First-principles data

crystal  space group  functional  cell volume per atom [Å³ per atom]  expt.
triclinic K₂Ni₇O₁₄  P1̄, no. 2  r2SCAN+U  13  -
KBiS2  R-3m  rev-vdW-DF2  27  volume 27.18 Å³/atom (293 K, diffraction)
monoclinic Er₃Zn₄Si₄  C2/m, no. 12  PBEsol  18  -
hexagonal LiAlSi₂O₃N₂  P6₃/mmc, no. 194  r²SCAN  10  -